Formula & Space group & lab value & Method & Result \\
\hline
natisite-type Li$_{2}$VSiO$_{5}$ & - & ordered moment = 0.63 μB (for V, 1.44 K, neutron powder diffraction) & r2SCAN meta-GGA & largest atomic moment 0.70 μB; magnetisation 0.00 T; lead of parallel spins over the best other order -1 meV per magnetic atom \\
PbHfO4 & Cmmm & - & r2SCAN meta-GGA & theoretical band gap 1.46 eV \\
SrPt$_{3}$O$_{6}$ & Immm & - & r2SCAN meta-GGA & shear modulus 63 GPa; Young's modulus 169 GPa \\
LiCa$_{2}$Mg$_{12}$Ni$_{4}$AlO$_{20}$ & P-1 & - & r²SCAN+U+rVV10, without spin-orbit coupling, at 300 K & density-of-states mass of the electrons 3.70 mₑ; density-of-states mass of the holes 4.14 mₑ \\
HfWSe$_{4}$Cl$_{2}$ & C2 & - & r²SCAN+rVV10 & volume 23.7 Å³/atom \\
Y$_{4}$Hf$_{3}$O$_{12}$ & P-1 & - & r2SCAN meta-GGA & density 7.20 g/cm³; energy above competing phases -16 meV/atom; cohesive energy 7.54 eV/atom \\
Cs3Mo3(PO4)(SO4)5 & P1 & - & r²SCAN+U & shear modulus 19 GPa; Young's modulus 47 GPa \\
Ti$_{2}$C & P-3m1 & - & r2SCAN meta-GGA & density 4.49 g/cm³; energy above competing phases 53 meV/atom; cohesive energy 6.36 eV/atom; states at Fermi level 0.58 per eV per atom \\